Computed values

r2SCAN predicts that the barium iron selenide BaFe2Se3 [#26] has a bulk modulus of 36 GPa. In experiments on BaFe2Se3 (Pnma), the bulk modulus is 33 GPa (powder, synchrotron X-ray diffraction in a diamond anvil cell with helium).